Simulation summary

- BaPbSn₂O₆ (#123), -3% uniaxial strain along [110]: SevenNet-l3i5 (machine-learned potential) volume per atom 14.2 Å3/atom
- Mg₂Cd₂S₃Se (#156): DFT (PBE) formation energy per atom -1.03 eV/atom
- GeSiN₂O (#9), +1.5% biaxial strain in the (001) plane: optB88-vdW theoretical smallest valence-to-conduction band gap at the same k-point 3.601 eV
- Na₂PtGeO₄ (#164): DFT (PBEsol) theoretical VBM–CBM gap 0.00 eV
- alpha-iron: DFT (r2SCAN) net magnetization 2.67 μB per atom [measured: saturation moment per atom 2.2 μB (bulk)]
- BST50 (#225), +1% biaxial strain in the (110) plane: PET-OMat-S+D3(BJ) (machine-learned potential) volume per atom 12.6 Å3/atom
- orthorhombic ruthenium diboride, +0.8% biaxial strain in the (001) plane: DFT-LDA density of states N(E) averaged over approximately EF ± 0.2 eV 0.218 states/eV per atom
- yttrium scandate (#155): DFT (r2SCAN) formation energy per atom -3.81 eV/atom
- RbKAl₂Cl₈ (#65): rVV10 volume per atom 26.3 Å3/atom
- HfWSi₄ (#22): DFT (r2SCAN) formation energy per atom -0.32 eV/atom
- Mo₂CoPdSi₂ (#166): DFT-LDA (remark: without LO-TO splitting) ω_max(Γ) 326 cm^-1
- Hg₂SnSe₂Te (#44): DFT (PBEsol) volume per atom 25.3 Å3/atom
- TaMo3As4 (P-6m2), -1% uniaxial strain along [0001]: DFT (PBE) volume per atom 16.6 Å3/atom
- 1T-titanium ditelluride (#164): PBE+D3(BJ) volume per atom 25.1 Å3/atom [measured: volume 26.76 Å³/atom (diffraction)]
- Zn₂Cr₃MnO₈ (#12): PBE+U maximum local spin moment 3.880 μ_B
- cubic perovskite rubidium lead trichloride (#221), at 2 GPa: DFT (PBE) volume per atom 34.4 Å3/atom